CsRb₂CrF₆ (Fm-3m) by DFT-r2SCAN → formation energy -3.06 eV/atom
Sn₂S₃Te (C2/m), two-dimensional (2D) nanosheet, 1-layer by rVV10 → formation energy -0.27 eV/atom
LaRuIn₄ (Pmma) by DFT-PBEsol → formation energy -0.37 eV/atom
BiB₂O₄F (P3₂) by TM (remark: doubtful: it includes the strain energy of another functional's geometry) → formation energy -2.27 eV/atom
Zr6ON (P312) by DFT (LDA) (remark: doubtful: it includes the strain energy of another functional's geometry) → formation energy -1.34 eV/atom
Zr₄TiC₅ (I4/mmm) by r²SCAN+SOC → formation energy -1.01 eV/atom
Gd₃CuO₆ (P-1) by DFT-r2SCAN → formation energy -2.97 eV/atom
calcium diselenite (C2/c) by BEEF-vdW (remark: doubtful: it includes the strain energy of another functional's geometry) → formation energy -1.50 eV/atom
Pb₅STe₂Se₂ (Imm2) by DFT-r2SCAN → formation energy -0.58 eV/atom
Ti3Mo2 (R-3m) by WC (remark: doubtful: it includes the strain energy of another functional's geometry) → formation energy -0.12 eV/atom
Hf4C2SiGe (P-6m2) by r²SCAN+D3(BJ) → formation energy -0.92 eV/atom
BiAl₂BO₆ (C2) by SevenNet-0 (machine-learned potential) → formation energy -2.38 eV/atom
V₃TeSe₅ (Cm) by rev-vdW-DF2 → formation energy -0.67 eV/atom
RbK2H2F (I4/mmm) by PET-MAD-S 1.6+D3(BJ) (machine-learned potential) → formation energy -1.20 eV/atom
Rh₅Pd (P4/mmm) by DFT-PBEsol → formation energy 0.03 eV/atom
La₂ZnCrO₆ (R-3) by DFT-PBEsol → formation energy -2.67 eV/atom
LaRuSi₂ (P2₁/m) by DFT-r2SCAN → formation energy -0.88 eV/atom
Hf₂SeTe₃ (Pm) by HSE06+D3(BJ) (remark: doubtful: it includes the strain energy of another functional's geometry) → formation energy -1.10 eV/atom
InSbTe₂ (P2₁/m) by rVV10 → formation energy -0.15 eV/atom
Y₄Zr₄BiSb₃ (Amm2) by PET-OMat-S (machine-learned potential) → formation energy -0.76 eV/atom
SnZrBr₆ (R-3) by DFT-PBEsol → formation energy -1.30 eV/atom
HfU₃N₄ (Pm-3m) by DFT-PBEsol → formation energy -1.48 eV/atom
Ti3V3Pt2 (R32) by MACE-MPA-0 (machine-learned potential) → formation energy -0.54 eV/atom
Rb₂CdF₂Cl₂ (I4/mmm) by PET-MAD-S 1.6 (machine-learned potential) → formation energy -2.40 eV/atom
YRhZn (P-62m) by DFT-HSE06 (remark: doubtful: it includes the strain energy of another functional's geometry) → formation energy -0.83 eV/atom
Nb₂Co₂Cu (P4/mbm) by DFT-HSE06 → formation energy 0.19 eV/atom
In₃Ga₂Te₅ (C2/m) by DFT (LDA) (remark: doubtful: it includes the strain energy of another functional's geometry) → formation energy -0.24 eV/atom
Y2CoGa2 (C2/m) by DFT-PBEsol → formation energy -0.58 eV/atom
Ta₅NbTe₈ (Pm) by DFT-r2SCAN → formation energy -0.38 eV/atom
In₃AlAs₂Sb₂ (R3m) by SOGGA → formation energy -0.06 eV/atom
KCO₂H (Cmcm) by WC (remark: doubtful: it includes the strain energy of another functional's geometry) → formation energy -1.32 eV/atom; vs measured: formation enthalpy -679.7 kJ/mol (298.15 K, critically evaluated thermochemical data)
FePd₅Cu₆ (Immm) by MACE-MPA-0 (machine-learned potential) → formation energy -0.08 eV/atom